Simulation summary

At the LDA level, Li2CuSn (F-43m, cubic) shows a bulk modulus B0 of 69 GPa.
At the PBEsol level, YCo2Ge2 (I4/mmm, tetragonal) shows an average volume per atom of 15 Å3/atom.
According to PW91, SiS2 (P3_221, trigonal) has a me* of 0.49 m_0.
According to PBEsol, TiMo (Cmme, orthorhombic) (remark: without LO-TO splitting) has a highest-frequency Γ mode without LO–TO splitting of 233 1/cm.
At the LDA level, CoAl4 (I4/m, tetragonal) shows a DOS within ~0.2 eV of EF of 0.448 states/eV per atom.
At the r²SCAN level, NaSbF6 (Fm-3m, cubic) ([111] axis strained by +3%, remaining dimensions unchanged) shows a mean nearest-neighbour distance of 1.944 Å.
At the WC level, Sc2SeS (P4/mmm) (remark: doubtful: it includes the strain energy of another functional's geometry) shows a ΔH_mix relative to ScS (Fm-3m) and ScSe (Fm-3m) of 28.50 meV per atom.
At the PET-OMAD-S (machine-learned potential) level, zinc-blende ZnS (F-43m) (at 10 GPa) (remark: without LO-TO splitting) shows a highest-frequency Γ mode without LO–TO splitting of 334 1/cm. Experiment gives ZnS (F-43m) at ambient pressure a highest zone-centre phonon of 277.5 cm⁻¹ (16 K, Raman scattering).
According to PBEsol on HSE06 bands with spin–orbit coupling, zinc-blende CdSe (F-43m) has a μn (directional avg., T = 300 K) of 749.1 cm²/Vs, an electron mobility along the stress direction at 300 K of 749.1 cm²/Vs, a mean electron mobility transverse to the applied stress at 300 K of 749.1 cm²/Vs, a directionally averaged hole mobility at 300 K of 49.75 cm²/Vs, a hole mobility along the stress direction at 300 K of 49.75 cm²/Vs and a mean hole mobility transverse to the applied stress at 300 K of 49.75 cm²/Vs. When CdSe (F-43m) is measured, the electron mobility is 500 cm²/(V s) (β, single crystal, 300 K, largest measured, nearly pure) and the hole mobility is 10 cm²/(V s) (zincblende, intrinsic).
According to r²SCAN, GaAlSb2 (P-4m2, tetragonal) (ε_biax = +2.4% in the (001) plane) has an average volume per atom of 30 Å3/atom.
At the r²SCAN level, YTlSe2 (R-3m, rhombohedral) shows an average volume per atom of 29 Å3/atom.
According to PBE, rock-salt PbTe (Fm-3m) has a shear modulus (VRH average) of 23.78 GPa, an isotropic Young's modulus in the Voigt–Reuss–Hill (VRH) scheme of 59.22 GPa, a C11 of 104.1 GPa, a C12 of 6.05 GPa, a C44 of 13.98 GPa and a Poisson's ratio νH in the Hill approximation of 0.245. When it is measured, the shear modulus is 22 GPa (cubic, polycrystal, 293 K), the Young's modulus is 58 GPa, the C11 is 107.2 GPa (302 K, ultrasonic pulse-echo), the C12 is 7.64 GPa (altaite, 298 K), the C44 is 13.4 GPa (NaCl structure, single crystal, 298 K, ultrasonic) and the Poisson's ratio is 0.26.